First-principles data

When B2O3 (boric oxide) (Fmm2, orthorhombic) is calculated with DFT-HSE06, the volume is 12 Å³/atom. When B2O3 (P3121) is measured, the volume is 9.05 Å³/atom (diffraction).

When NaCrGe2O6 pyroxene is calculated with DFT-PBE, the volume is 12 Å³/atom. Experimentally, it has a volume of 11.41 Å³/atom (295 K, diffraction).